We ran WC on Heusler Co2FeSn in Fm-3m and found that its calculated band gap is 0.00 eV.
We ran GFN1-xTB (tight binding) on 2H-SiC in P63mc (-3% uniaxial strain along [1-100]) and found that its calculated band gap is 2.47 eV. When unstrained SiC (2H, P63mc) is measured, the band gap is 3.2 eV.
When NbSSe in P-3m1 (at the lattice parameters of MoSSe) is calculated with PBE+D3(BJ), the calculated band gap is 0.00 eV.
We ran DFT (PBE) on SrS in Fm-3m (at the lattice parameters of SrSe) and found that its calculated band gap is 2.68 eV. As measured, unstrained SrS (Fm-3m) has a band gap of 4.1 eV.
We ran DFT (r2SCAN) on NaBaZrBiO6 in F-43m and found that its calculated band gap is 1.98 eV.
We ran HSE06@PBE on MgCd2S3 in P6_3mc (at a pressure of 6 GPa) and found that its calculated band gap is 2.80 eV.
We ran DFT (PBEsol) on MgTiGeO5 in Amm2 ((010) biaxial strain, ε = +2.4%) and found that its calculated band gap is 2.67 eV.
We ran DFT (PBE) on fcc Ti (ε_biax = +3% in the (110) plane, all other strains zero) and found that its calculated band gap is 0.00 eV. In the lab, unstrained Ti (P63/mmc) shows a band gap of 0 eV (a metal, no gap).
We ran HSE06@PBE on ordered Mg0.5Zn0.5F2 in I4_1/amd (at the lattice parameters of CdZnF4) and found that its calculated band gap is 5.73 eV.
When Ti2CO2 in I-4m2 (ε_[100] = +3%, uniaxial) is calculated with DFT (PBE), the calculated band gap is 0.88 eV.
We ran DFT (PBEsol) on an isolated sheet of WZrTiS6 and found that its calculated band gap is 0.00 eV.
We ran DFT (LDA) on CuZnO2 in P-4m2 and found that its calculated band gap is 0.00 eV.
We ran GW (G₀W₀@PBE) on tetragonal BaTiO3 in P4mm and found that its calculated band gap is 3.30 eV. Measurements on it find a band gap of 3.3 eV (n-type).
When YGaAlN3 in Cm is calculated with GW (G₀W₀@PBE), the calculated band gap is 3.46 eV.
We ran PBEsol+D3(BJ) on Sn in Pm-3m and found that its calculated band gap is 0.00 eV. Measurements on Sn (α, Fd-3m) find a band gap of 0.0 eV (0 K).
We ran B3LYP on cubic Ag2O in Pn-3m ((001) biaxial strain, ε = -2.4%) and found that its calculated band gap is 1.51 eV. Experiment gives unstrained Ag2O (Pn-3m) a band gap of 1.2 eV (300 K).
We ran GLLB-SC on cubic K2SiF6 in Fm-3m and found that its calculated band gap is 13.73 eV. Measurements on it find an optical gap of 9.6 eV (powder, 7.3 K, exciton peak in synchrotron VUV luminescence excitation spectrum).
When an isolated sheet of ordered W0.5Mo0.5Se2 (biaxial in-plane strain ε = +3%) is calculated with DFT (PBEsol), the calculated band gap is 1.30 eV.
We ran DFT (PBEsol) on Li2PdO2 in Immm (ε = -2.25% along [010], all other strain components zero) and found that its calculated band gap is 1.19 eV.
When Cs2PbSe3 in C2/m (at the lattice parameters of Cs2SnSe3) is calculated with DFT (PBEsol), the calculated band gap is 0.96 eV.
When CuAu-ordered Ga0.5Al0.5N is calculated with GW (G₀W₀@PBE), the calculated band gap is 4.30 eV.
When ReSTe in P6_3mc is calculated with HSEsol, the calculated band gap is 0.00 eV.
When ordered GaSe0.625S0.375 in Cm is calculated with HSE06@PBE, the calculated band gap is 1.99 eV.
When Sr2Pb2O3S in Fmm2 is calculated with LDA (VWN), the calculated band gap is 0.58 eV.
When ordered Ta0.5Nb0.5VO5 in Pm is calculated with HSEsol, the calculated band gap is 1.80 eV.
We ran DFT (r2SCAN) on CsAsF6 in R-3 (at the lattice parameters of CsSbF6) and found that its calculated band gap is 6.43 eV.
We ran B3PW91 on ordered Hg0.5Cd0.5S0.75Se0.25 in P3m1 (ε_biax = -1.5% in the (11-20) plane, all other strains zero) and found that its calculated band gap is 0.89 eV.
We ran HSE06@PBE on ZrSe2 in Pca21 (at 7.5 GPa) and found that its calculated band gap is 1.24 eV. When ZrSe2 (P-3m1) at ambient pressure is measured, the optical gap is 1.2 eV (nominal composition, actually Se-deficient, optical measurements).
When Pb3Sn3STe5 in Pmmm is calculated with HSEsol (remark: doubtful: the gap is so narrow that the bands may be crossed or inverted), the calculated band gap is 0.13 eV.
When Zr3Ag3Hg2 in Pmm2 (at 8 GPa) is calculated with DFT (PBE), the calculated band gap is 0.00 eV.
When NiAs2 in Pa-3 (at the lattice parameters of PtAs2) is calculated with HSE03, the calculated band gap is 0.00 eV. As measured, unstrained NiAs2 (β, rammelsbergite, marcasite type, Pnnm) has a band gap of 0.05 eV (ceramic, approximate thermal gap from 400-500 K data, sintered sample, resistivity versus temperature).
When an isolated sheet of TiSe2 (at the lattice parameters of TiS2) is calculated with DFT (LDA), the calculated band gap is 0.00 eV.